Calculated properties

[r2SCAN] Ba3Si4P6 (P2_1/m, No. 11): cell volume per atom = 24.4 Å³ per atom [measured: volume 23.99 Å³/atom (diffraction)]
[r2SCAN] HoTa7O19 (P-6c2): cell volume per atom = 12.3 Å³ per atom
[PBE0] Ba5(BO3)3Br (C2221): cell volume per atom = 17.5 Å³ per atom
[r2SCAN+rVV10] RaSbO2Br (Cmcm, No. 63): cell volume per atom = 23.2 Å³ per atom
[r2SCAN] Zr4Co2In4Ga (P2/m, No. 10): cell volume per atom = 19.7 Å³ per atom
[r2SCAN] CaLaMgTaO6 (P2_1, No. 4): cell volume per atom = 12.3 Å³ per atom
[r2SCAN] beta-Sr2SiO4 (P21/c): cell volume per atom = 14.0 Å³ per atom
[r2SCAN] Y2ZnSi3 (Imm2, No. 44): cell volume per atom = 19.1 Å³ per atom
[OFR2] AuBe5-type HfNi5: cell volume per atom = 11.9 Å³ per atom
[r2SCAN+U] CaV4O6 (P2_1/m, No. 11): cell volume per atom = 10.5 Å³ per atom
[r2SCAN] LaFe2H6 (P6/mmm, No. 191): cell volume per atom = 8.8 Å³ per atom
[r2SCAN] KSnSb (P6_3mc, No. 186): cell volume per atom = 36.8 Å³ per atom [measured: volume 35.89 Å³/atom (diffraction)]
[HSE06] Ba2MoO5 (P1, No. 1): cell volume per atom = 19.6 Å³ per atom
[r2SCAN] YMn6Sn6 (P6/mmm, No. 191): cell volume per atom = 19.7 Å³ per atom
[r2SCAN] Cu2HgSiTeS3 (Cm): cell volume per atom = 21.3 Å³ per atom
[r2SCAN] AcB6 (Pm-3m, No. 221): cell volume per atom = 10.6 Å³ per atom
[r2SCAN] Ni6AlSn (P4/mmm, No. 123): cell volume per atom = 11.8 Å³ per atom
[r2SCAN] AlSnO3 (P-31m, No. 162): cell volume per atom = 13.8 Å³ per atom
[HSE06] V2OF8 (P2/c, No. 13): cell volume per atom = 17.8 Å³ per atom
[PBEsol] HfNb2H4 (I4_1/a, No. 88): cell volume per atom = 9.4 Å³ per atom
[r2SCAN] Sc3Se2 (Pnma): cell volume per atom = 20.0 Å³ per atom
[r2SCAN] La2Zr2O7 (Cmc2_1, No. 36): cell volume per atom = 14.8 Å³ per atom [measured: La2Zr2O7 (Fd-3m): volume 14.35 Å³/atom (diffraction)]
[r2SCAN] SrLa3MgAlO8 (Amm2): cell volume per atom = 13.2 Å³ per atom
[r2SCAN] YFeCo (Imma, No. 74): cell volume per atom = 16.1 Å³ per atom